Calculated properties

r²SCAN+U run on FeThBr6 (C2/c) finished: cell volume per atom = 35 Å^3/atom
rev-vdW-DF2 run on AgAuBr2Cl2 (P2_1/c) finished: cell volume per atom = 26 Å^3/atom
r²SCAN run on TlRuF6 (R-3m) finished: cell volume per atom = 16 Å^3/atom
r²SCAN run on Ca3Zn5Ge (Imm2) finished: cell volume per atom = 21 Å^3/atom
PBE run on MnVO4 (P-1) finished: cell volume per atom = 10 Å^3/atom
r²SCAN+rVV10 run on Fr2ThCdPo4 (C2) finished: cell volume per atom = 49 Å^3/atom
r²SCAN+U run on CaCo4O5 (Cmc2_1) finished: cell volume per atom = 13 Å^3/atom
PBE run on La2Mn2GaGe3 (I-4m2) finished: cell volume per atom = 21 Å^3/atom
r²SCAN run on RbAgF4 (I4/mcm) finished: cell volume per atom = 18 Å^3/atom
HSE06+D3 run on BaCaAg2Bi2 (P-3m1) finished: cell volume per atom = 27 Å^3/atom
r²SCAN+rVV10 run on Cs2P3 (R-3c) finished: cell volume per atom = 34 Å^3/atom; vs observed: Cs2P3 (Fmmm): volume = 35.29 Å³/atom (diffraction)
r²SCAN0 run on B1 lithium chloride finished: cell volume per atom = 17 Å^3/atom; vs observed: volume = 17.00 Å³/atom (diffraction)
r²SCAN+U run on dilithium manganese silicate (Li2MnSiO4) (I-42m) finished: cell volume per atom = 10 Å^3/atom; vs observed: Li2MnSiO4 (Pmn21): volume = 10.52 Å³/atom (295 K, diffraction)
r²SCAN run on Ba2CoAsO6 (R-3m) finished: cell volume per atom = 13 Å^3/atom
r²SCAN run on WNiB2 (Pnma) finished: cell volume per atom = 9 Å^3/atom
HSE06 run on barium yttrium tantalate (Ba2YTaO6) (R-3) finished: cell volume per atom = 15 Å^3/atom